## rhombohedral Ba2PCl (No. 166), +3% biaxial strain in the (10-10) plane
AM05 results
cell volume per atom: 36.6 Å3/atom
measured: unstrained Ba2PCl (R-3m): volume 35.15 Å³/atom (diffraction)

## monoclinic VWNbO6 (No. 8)
PBE results
ΔHf: -2.22 eV atom⁻¹

## tetragonal GaAlSb2 (No. 115), at 4 GPa
HSE06@PBE results
calculated smallest valence-to-conduction band gap at the same k-point: 1.277 eV

## InAlPSb (R3m), +1% biaxial strain in the (0001) plane
r²SCAN+D3(BJ) results
calculated energy band gap: 0.50 eV

## rhombohedral Bi2STe2 (No. 160), at 4.5 GPa
SevenNet-l3i5+D3(BJ) (machine-learned potential) results
cell volume per atom: 28.0 Å3/atom
measured: Bi2STe2 (R-3m) at ambient pressure: volume 32.48 Å³/atom (diffraction)

## monoclinic Hf2ZrCN2 (No. 6)
PBE results
mean density of states in a window of roughly ±0.4 eV centred on EF: 0.268 states/eV per atom

## rhombohedral CsNaClI (No. 160)
PET-OMAD-S (machine-learned potential) results
compression modulus: 14 GPa

## double perovskite Ba2FeMoO6 (No. 225), at 4 GPa
PBE results
length of lattice vector a: 8.066 angstrom
density ρ: 6.612 g/cm3
average nearest-neighbor distance: 2.146 angstrom
average of the 6 shortest interatomic distances from the Fe site: 2.080 angstrom
measured: Ba2FeMoO6 (double perovskite, Fm-3m) at ambient pressure: a = 8.06 Å

## monoclinic La3Al3N2O6 (No. 8), -3% uniaxial strain along [010]
MACE-MPA-0 (machine-learned potential) results
cell volume per atom: 15.2 Å3/atom

## V2Ti2S7Se (P3m1), on the lattice of V2Sn2S7Se
PBE+D3(BJ) results
mean density of states in a window of roughly ±0.4 eV centred on EF: 0.507 states/eV per atom
spin polarization near EF: 59.71 %
max. atomic spin moment ms: 1.078 Bohr magnetons

## tetragonal CsNaPdI2Br4 (No. 119), at 1.5 GPa
LDA results
cell volume per atom: 29.0 Å3/atom

## tetragonal Sr4V3O10 (No. 139), +0.5% biaxial strain in the (001) plane
PBE results
out-of-plane strain ε⊥ for the (001) orientation: -0.492 %

## TlNiSb2 (P-4m2), on the lattice of TlAlSb2
PBEsol results
mean density of states in a window of roughly ±0.2 eV centred on EF: 0.531 states/eV per atom
average electron speed at the Fermi level: 4.178 10⁵ m/s
VRH shear modulus G: 9.34 GPa
Young's modulus (Voigt–Reuss–Hill average): 23.33 GPa
elastic tensor component C11: 62.69 GPa
elastic tensor component C12: 6.63 GPa

## As4P3Br3, atomically thin sheet, +1.2% uniaxial strain along a shortest lattice vector
PBEsol results
calculated smallest valence-to-conduction band gap at the same k-point: 0.806 eV

## trigonal Sn2GeSi (No. 156), +3% uniaxial strain along [0001], other dimensions held
PBE results
remark: doubtful
elastic strain energy: 7.591 meV/atom

## orthorhombic CrVO4 (Cmcm)
HSEsol results
max. atomic spin moment ms: 2.878 Bohr magnetons
measured: ordered moment 2.1 μB (CrVO4 type, for Cr, neutron diffraction)

## cubic BaB6 (No. 221)
PBEsol results
ΔHf: -0.42 eV atom⁻¹
measured: formation enthalpy -79.6 kcal/mol, or -0.493 eV/atom (298 K)

## In2SeS, atomically thin sheet, -2% biaxial strain in its plane
HSE03 results
calculated smallest valence-to-conduction band gap at the same k-point: 2.540 eV

## orthorhombic AlInN2 (No. 65), on the lattice of ScInN2
PBEsol results
frequency of the lowest Γ-point optical mode (negative values denote imaginary frequencies): -233.6 cm-1

## Ga2SeS (P-6m2), -1% biaxial strain in the (0001) plane
r2SCAN results
calculated smallest valence-to-conduction band gap at the same k-point: 1.774 eV

## L10 CoPt (P4/mmm), no spin
rSCAN results
mean density of states in a window of roughly ±0.4 eV centred on EF: 2.114 states/eV per atom

## trigonal GeSiC (No. 156)
PBEsol results
cell volume per atom: 15.8 Å3/atom

## gamma′-TiCo3, at 16 GPa
SevenNet-0 (machine-learned potential) results
cell volume per atom: 10.8 Å3/atom
measured: TiCo3 (Pm-3m) at ambient pressure: volume 11.38 Å³/atom (diffraction)

## monoclinic Pd5Ge2Si3 (No. 12)
MACE-MPA-0 (machine-learned potential) results
remark: without LO-TO splitting
top zone-centre optical mode: 352 cm-1

## monoclinic Cu5Pt3Ni2 (No. 10)
EAM (force field) results
remark: doubtful: it relaxed to a cell whose proportions differ from the given one's by over 8%
frequency of the lowest Γ-point optical mode (negative values denote imaginary frequencies): 59.69 cm-1

## tetragonal Sr2ZrTiO6 (No. 123), at 10 GPa
PBE0 results
calculated smallest valence-to-conduction band gap at the same k-point: 4.799 eV

## cubic Y2CoTiO6 (No. 225), on the lattice of La2CoTiO6
PBEsol results
average nearest-neighbor distance: 2.078 angstrom
average of the 12 shortest interatomic distances from the Y site: 2.719 angstrom

## monoclinic Pd2SiGe (No. 4)
PBEsol results
remark: doubtful: it relaxed to a cell whose proportions differ from the given one's by over 8%
cell volume per atom: 14.9 Å3/atom

## TiW (Cmmm), +2.4% shear strain between [010] and [100]
PBEsol results
average nearest-neighbor distance: 2.712 angstrom
shortest W nearest-neighbour distance: 2.712 angstrom
largest W–ligand distance in the first coordination shell: 2.777 angstrom

## triclinic Co2Ir2NiCu3 (No. 1)
PBE results
cell volume per atom: 12.4 Å3/atom

## monoclinic ScB2N3 (No. 8)
PBE+D3(BJ) results
density ρ: 3.535 g/cm3
average nearest-neighbor distance: 1.578 angstrom
length of lattice vector a: 10.53 angstrom
lattice parameter b: 2.673 angstrom
length of lattice vector c: 7.406 angstrom
conventional unit-cell parameter β: 101.8 °

## tetragonal YMn4Si4 (No. 86)
PBE results
ΔHf: -0.35 eV atom⁻¹